Q: What does PBE give for a two-dimensional crystal of SbNbC2 (uniaxially strained in-plane by +2.4%, normal to a shortest lattice vector)?
A: The orientationally averaged effective hole mass (harmonic average) is 0.673 m_0.

Q: What does GFN1-xTB (tight binding) give for InGa2As3 in P3m1, trigonal?
A: The bulk modulus B0 is 59 GPa.

Q: What does r2SCAN give for CsCl-type LiPb?
A: The density of states N(E) averaged over approximately EF ± 0.2 eV is 0.326 states/eV per atom, the average vF is 15.08 10⁵ m/s, the arithmetic mean of the Voigt and Reuss shear moduli is 13.65 GPa, the Young's modulus E in the Hill approximation is 36.27 GPa, the C11 is 48.95 GPa and the C12 is 28.49 GPa.

Task: estimate the PET-OMAD-S (machine-learned potential) result for W6PtAl in Pm-3, cubic.
Answer: bulk modulus B0 276 GPa

Experiment gives unstrained MnNi3 (Pm-3m) a volume of 11.60 Å³/atom (diffraction).
Q: What does MEAM (force field) give for MnNi3 in Pm-3m, cubic (+1.6% equibiaxial strain in (110))?
A: The V/N is 12 Å^3/atom.

Experiment gives GdZn (CsCl-type cubic, Pm-3m) at ambient pressure a saturation moment per atom of 3.68 μB (5 K, SQUID magnetometry).
Q: What does LDA give for B2 GdZn (under 4 GPa)?
A: The net spin moment is 3.6 μB/atom.

In experiments on InP (F-43m), the highest zone-centre phonon is 304 cm⁻¹ (at room temperature, by Raman scattering, on a single crystal).
Q: What does PET-MAD-S 1.6+D3(BJ) (machine-learned potential) give for zinc-blende InP in F-43m, cubic (remark: without LO-TO splitting)?
A: The highest phonon wavenumber at q = 0 (without LO–TO splitting) is 297 cm-1.

Q: What does PBE give for Mn3GaN in Pm-3m, cubic?
A: The net spin moment is 0.6 μB/atom.

Task: estimate the GFN1-xTB (tight binding) result for SnSi3CGe3 in Cm, monoclinic (uniaxial strain ∥ [010]: -0.75%).
Answer: V/N 20 Å^3/atom

Task: estimate the PBEsol result for RuCo6Ni in Pm, monoclinic (uniaxial strain ∥ [001]: -2.25%) (remark: doubtful).
Answer: strain energy 6.932 meV per atom

Q: What does r2SCAN give for Sr2HfPbO6 in P4/m, tetragonal?
A: The calculated energy band gap is 2.0 eV.

Q: What does PBE give for V13Fe8Al9 in R3m, rhombohedral?
A: The V/N is 13 Å^3/atom.

Q: What does PBE0@PBE give for scheelite HfGeO4?
A: The calculated energy band gap is 6.7 eV.

Task: estimate the PBE+D3(BJ) result for BiSbSe3 in Cm, monoclinic.
Answer: ΔHf -0.3 eV/atom

Q: What does PBE give for BaSrPI in R3m, rhombohedral?
A: The me* is 0.51 m_0.

Q: What does PBE give for Cd2Zn3S5 in R3m, rhombohedral (+1.2% equibiaxial strain in (0001))?
A: The me* is 0.14 m_0.

Task: estimate the LAK result for Cd4SSeTe2 in P3m1, trigonal (ordered P3m1 structure with 10% unlike-atom pairs) (remark: doubtful: it includes the strain energy of another functional's geometry).
Answer: ΔHf -0.7 eV/atom

Q: What does LDA give for CuPdNiGa in F-43m (at 10 GPa)?
A: The V/N is 12 Å^3/atom.

Task: estimate the LDA result for Ga2TeS in R-3m.
Answer: V/N 21 Å^3/atom

Q: What does optB88-vdW give for Sn2Si3C4Ge in R3m, rhombohedral (under 6 GPa)?
A: The density of states N(E) averaged over approximately EF ± 0.2 eV is 0.190 states/eV per atom.

Q: What does LDA give for ZrReS2Se2 in P-6m2, hexagonal (remark: doubtful: it includes the strain energy of another functional's geometry)?
A: The ΔHf is -0.7 eV/atom.

Q: What does LDA give for Pb2ZrSnO6 in P4/mmm, tetragonal?
A: The V/N is 14 Å^3/atom.

Q: What does PBE give for a two-dimensional crystal of GeBiSbTe4 (remark: doubtful)?
A: The valence band maximum below the vacuum level is 5.0 eV.

Task: estimate the PBEsol result for ZnSnN2 in R-3m, rhombohedral.
Answer: V/N 11 Å^3/atom

Q: What does vdW-DF-C09 give for Ti3NiSi8 in Pm-3m, cubic (constrained to the Co3NiSi8 lattice)?
A: The density of states N(E) averaged over approximately EF ± 0.4 eV is 0.568 states/eV per atom.

Q: What does PBE give for Cs2SnBr3I3 in Fmm2, orthorhombic (+0.75% equibiaxial strain in (001))?
A: The maximum first-shell I–neighbour separation r_max is 2.899 Å and the relative change in the (001) interplanar spacing is -0.750 %.

Task: estimate the SevenNet-0 (machine-learned potential) result for NaLaZr2O6 in Imm2, orthorhombic.
Answer: V/N 14 Å^3/atom

Q: What does PBE give for CeNO4 in Cmcm (-1.5% uniaxial strain along [100])?
A: The maximum first-shell N–neighbour separation r_max is 1.298 Å and the mean transverse normal strain is 0.341 %.

Task: estimate the revPBE result for a two-dimensional crystal of GeSb2SeTe3 (strained -1.5% along both in-plane axes) (remark: doubtful).
Answer: E_vac − E_CBM 4.3 eV

Q: What does SCAN give for HfTiSi4 in F222, orthorhombic?
A: The density of states N(E) averaged over approximately EF ± 0.2 eV is 0.327 states/eV per atom.

Q: What does PBE give for Y4Sb2Te3 in P-43m, cubic?
A: The V/N is 41 Å^3/atom.

Task: estimate the SevenNet-l3i5 (machine-learned potential) result for NbReP in Pnma, orthorhombic (remark: without LO-TO splitting).
Answer: highest phonon wavenumber at q = 0 (without LO–TO splitting) 378 cm-1